r2SCAN gives LiNbO3-type zinc metagermanate in R3c a volume per atom of 9.5 Å³ per atom. r2SCAN gives Ga₇B₃ in P3̄ a volume per atom of 14.9 Å³ per atom. r2SCAN gives Al₂TaO₅ in P1 a volume per atom of 9.6 Å³ per atom. r2SCAN predicts that beryllium aluminate (BeAl₂O₄) in P3̄m1 has a volume per atom of 8.2 Å³ per atom. In the lab, BeAl2O4 (Pnma) shows a volume of 8.14 Å³/atom (diffraction). r2SCAN gives BaMoAgP₃ in Pm a volume per atom of 22.2 Å³ per atom. r2SCAN gives ordered Rb₀.₂₅K₀.₅Li₀.₂₅Ge₀.₅Si₀.₅ in Pnma a volume per atom of 29.8 Å³ per atom. r2SCAN gives Rb2CuVO4 in P-4 a volume per atom of 18.8 Å³ per atom. r2SCAN gives Ti₂FeCo₂Sb₃ in P3m1 a volume per atom of 17.9 Å³ per atom. r²SCAN+U gives Li₂FeVO₄ in I4̄m2 a volume per atom of 8.8 Å³ per atom. r2SCAN predicts that MgPdC in P3 has a volume per atom of 12.5 Å³ per atom. r²SCAN+rVV10 gives Pb₃CdZn₂O₆(OH)₆ in Pnc2 a volume per atom of 10.0 Å³ per atom. r2SCAN gives Sr₂WO₅ in P2₁/c a volume per atom of 17.2 Å³ per atom. r2SCAN gives TlYNbO2 in P-3m1 a volume per atom of 19.1 Å³ per atom. r2SCAN gives Li₆O₂(O₂) in P2/m a volume per atom of 8.3 Å³ per atom. r2SCAN gives TiSi3 in Cmcm a volume per atom of 15.4 Å³ per atom. r²SCAN+U predicts that gallium ferrite (FeGaO₃) in P6₃/mmc has a volume per atom of 10.5 Å³ per atom. r2SCAN predicts that Ti₃B₂ in Cmcm has a volume per atom of 12.3 Å³ per atom. r²SCAN+rVV10 gives LaNdMn₂As₂Te₂ in Pmm2 a volume per atom of 26.9 Å³ per atom. r2SCAN gives TlBiO₄ in P2/c a volume per atom of 13.9 Å³ per atom. r²SCAN+U+rVV10 gives MoBr₂F in C2/c a volume per atom of 24.0 Å³ per atom. r2SCAN predicts that BiAlO₃ in Pcca has a volume per atom of 13.3 Å³ per atom. r²SCAN+U predicts that SrVF₄ in Cmc2₁ has a volume per atom of 14.3 Å³ per atom. r2SCAN gives Co2NbTe6 in C2/m a volume per atom of 26.2 Å³ per atom. r²SCAN+rVV10 predicts that La₂ZnNiS₅ in Ima2 has a volume per atom of 21.7 Å³ per atom.